{"formula": "ordered Sc0.8In0.2N", "sg": "C2/m", "case": "uniaxial strain ∥ [100]: -1%", "xc": "DFT (PBE)", "calculated smallest direct gap [eV]": 1.350}
{"formula": "GaAlB2N4", "sg": "Cm", "case": "-1.2% biaxial strain in the (001) plane", "xc": "DFT (PBEsol)", "longest distance from N to its first shell of neighbours [Å]": 1.841, "strain normal to the (001) plane [%]": 0.628}
{"formula": "orthorhombic SrSnO3", "sg": "Pnma", "xc": "PBE+D3", "volume [Å³ per atom]": 14, "measured": "volume 13.07 Å³/atom (diffraction)"}
{"formula": "selenium", "sg": "R-3", "xc": "r2SCAN meta-GGA", "remark": "doubtful: it includes the strain energy of another functional's geometry", "energy relative to the P3221 structure [meV/atom]": 22.77}